Simulation summary

formula  symmetry  case  method  remark  calculated bandgap [eV]  expt.
ScZnAlO4  R3m  -  HSE06  -  5.10  -
NbMoS4  P-6m2  -1.5% uniaxial strain along [11-20]  rev-vdW-DF2  -  0.00  -
Sn3SiO8  C2/m  -  PBEsol  -  1.27  -
Zn2GaIn3O8  R-3m  +1.2% biaxial strain in the (0001) plane  HSE06@PBE  -  2.89  -
orthorhombic tridymite (silica)  C222_1  +0.8% uniaxial strain along [100]  r2SCAN  -  6.31  unstrained SiO2 (hexagonal, P3121): band gap 8.9 eV (direct)
ScTaO4 (scandium tantalate)  P-4m2  -  B3LYP  -  4.46  -
B2AlP2As  P3m1  +2.4% uniaxial strain along [0001]  PBE0  -  1.74  -
Bi2Al4O9  Pbam  -  LDA  -  2.70  -
Rb2ZnPtCl6  P-3m1  -  PBEsol  doubtful: a missing or small moment may come from starting with too little spin, or none  0.00  -
Ba2YNbO6 (BYNO)  Fm-3m  -  HSE06@PBE  -  4.88  band gap 3.8 eV (powder, diffuse reflectance)
Sn2S3Se  -  ultrathin sheet  HSEsol  -  1.80  -
demicheleite-(Br) (BiSBr)  Pnma  -  r2SCAN+D4  -  2.30  band gap 1.88 eV (SbSI type)
YMg2  P6_3/mmc  -  LDA  -  0.00  -
Sr5Si3  I4/mcm  +1% biaxial strain in the (001) plane  PBEsol  -  0.00  -
MgCdZn2O4  R3m  +1.5% biaxial strain in the (0001) plane  PBE+D3  -  0.58  -
NaAs  P212121  at 3 GPa  PBE0@PBE  doubtful: the cell may not be fully relaxed  1.80  -